Calculated properties

Formula; Space group; System; Theory; Volume [Å³ per atom]; observed
Pd2Si; P-62m; -3% biaxial strain in the (0001) plane; WC; 13.9; unstrained Pd2Si (P-62m): volume 13.94 Å³/atom (diffraction)
PdAuSn6Bi2; P2; ε_biax = +1.2% in the (100) plane; PET-MAD-S 1.6 (machine-learned potential); 26.4; -
Pt3RuGeSi3; Pm; under 16 GPa; PET-OMat-S (machine-learned potential); 14.2; -
In; I-43m; -; DFT (PBE); 27.9; In (I4/mmm): volume 26.14 Å³/atom (diffraction)